Calculated properties

Q: What does HSE give for C13H17BrO5S (P21)?
A: The calculated Eg (direct) is 5.12 eV and the calculated band gap including spin-orbit coupling is 5.12 eV.

Task: estimate the HSE result for Y₂TlF₇ (Cmmm, No. 65).
Answer: calculated Eg (direct) 6.93 eV, calculated band gap including spin-orbit coupling 6.34 eV and calculated minimum vertical band gap in the presence of SOC 6.65 eV

Q: What does HSE give for UAc₂Cs₂S₆ (C2/m, No. 12)?
A: The calculated Eg (direct) is 2.79 eV.

Q: What does HSE give for PuCe₂Rb₃Te₆ (C2/m, No. 12)?
A: The calculated Eg (direct) is 2.18 eV.

Task: estimate the HSE result for Cs4OBrF (P21/m).
Answer: calculated Eg (direct) 2.84 eV and calculated band gap including spin-orbit coupling 2.77 eV

Q: What does HSE give for HgCdS2 (Pna21)?
A: The calculated Eg (direct) is 1.32 eV, the calculated band gap including spin-orbit coupling is 1.31 eV and the calculated minimum vertical band gap in the presence of SOC is 1.31 eV.

Q: What does r2SCAN+rVV10 give for Ba5InSe6 (C2/m)?
A: The calculated Eg (direct) is 0.34 eV.

Q: What does r2SCAN+U+rVV10 give for KNaMnBr4 (P21/m)?
A: The calculated Eg (direct) is 4.03 eV.

Q: What does HSE give for LuAgRb₂F₆ (Fm-3m, No. 225)?
A: The calculated Eg (direct) is 5.01 eV and the calculated band gap including spin-orbit coupling is 4.66 eV.

Task: estimate the HSE result for C₅H₈O₅ (C2, No. 5).
Answer: calculated Eg (direct) 6.36 eV and calculated band gap including spin-orbit coupling 6.36 eV

Task: estimate the HSE result for BaCr₂P₄O₁₄ (P-1, No. 2).
Answer: calculated Eg (direct) 5.16 eV

Q: What does HSE give for C₁₄H₁₅N₃O₄ (P-1, No. 2)?
A: The calculated Eg (direct) is 2.63 eV and the calculated band gap including spin-orbit coupling is 2.62 eV.

Q: What does HSE give for half-Heusler TiRhSb (F-43m)?
A: The calculated Eg (direct) is 2.39 eV, the calculated band gap including spin-orbit coupling is 1.43 eV and the calculated minimum vertical band gap in the presence of SOC is 2.36 eV.

Q: What does HSE give for CuAgF₅ (Cmcm, No. 63)?
A: The calculated Eg (direct) is 1.35 eV.

Task: estimate the HSE result for CuTm₂B₄O₁₀ (P2₁/c, No. 14) (remark: 4f levels left out).
Answer: calculated Eg (direct) 3.95 eV

Task: estimate the HSE result for CaNi₂P₂O₈ (C2/c, No. 15).
Answer: calculated Eg (direct) 4.52 eV

Task: estimate the HSE result for C₁₄H₇NaO₈ (P-1, No. 2).
Answer: calculated Eg (direct) 2.77 eV and calculated band gap including spin-orbit coupling 2.71 eV

Task: estimate the HSE result for NiCm6Si2S14 (P3).
Answer: calculated Eg (direct) 2.95 eV and calculated band gap including spin-orbit coupling 2.90 eV

Task: estimate the GW (G₀W₀@r2SCAN) result for Nb₂BaO₆ (Pbam, No. 55).
Answer: calculated Eg (direct) 4.95 eV, Z_VBM 0.74, renormalisation factor Z at the conduction-band minimum 0.79, calculated band gap including spin-orbit coupling 4.35 eV and calculated minimum vertical band gap in the presence of SOC 4.94 eV
When Nb2BaO6 (C2221) is measured, the band gap is 3.84 eV (powder, diffuse reflectance) and the band gap is 3.77 eV (powder, diffuse reflectance).

Q: What does HSE give for Nb₃SeBr₃Cl₄ (P3m1, No. 156)?
A: The calculated Eg (direct) is 1.67 eV and the calculated band gap including spin-orbit coupling is 1.67 eV.

Q: What does HSE give for CoAgF₅ (C2/m, No. 12)?
A: The calculated Eg (direct) is 2.86 eV.

Q: What does HSE give for AcKS₂ (R-3m, No. 166)?
A: The calculated Eg (direct) is 3.92 eV, the calculated band gap including spin-orbit coupling is 3.69 eV and the calculated minimum vertical band gap in the presence of SOC is 3.79 eV.

Q: What does HSE give for VMnO₄ (C2/m, No. 12)?
A: The calculated Eg (direct) is 3.05 eV.

Q: What does HSE give for ordered InAs₀.₇₅P₀.₂₅ (P-43m, No. 215)?
A: The calculated Eg (direct) is 0.66 eV and the calculated band gap including spin-orbit coupling is 0.58 eV.